DFT results

formula & space group & case & method & remark & result & experiment \\
\hline
monoclinic MgZn₂ & C2/c & (001) plane strained biaxially by +1% & PBEsol & doubtful & average in-plane normal stress (+ tensile, − compressive) 1.046 GPa & - \\
monoclinic ZrTiTe₄ & P2/m & uniaxial strain ∥ [001]: -1% & r2SCAN+D3(BJ) & - & cell length a 6.611 Å; lattice constant b 3.896 Å; c 6.670 Å; volumetric mass density 6.278 g/cc; avg. NN distance rNN 2.802 Å; shortest Ti–neighbor distance in the first coordination shell 2.788 Å & ZrTiTe4 (P2/m): c = 6.55 Å (X-ray diffraction, on the paper's own axes) \\